Task: estimate the DFT (r2SCAN) result for tetragonal NbBO₄ in I4₁/a.
Answer: volume 8.2 Å³ per atom
Experimentally, NbBO4 (I41/amd) has a volume of 8.81 Å³/atom (diffraction).

Q: What does DFT (r2SCAN) give for half-Heusler InLiGe in F4̄3m?
A: The density is 5.12 g/cm3, the E_compound − E_competing phases is -74 meV atom⁻¹, the cohesive energy (E_coh) is 2.95 eV per atom and the DOS at the Fermi level is 0.00 per eV per atom.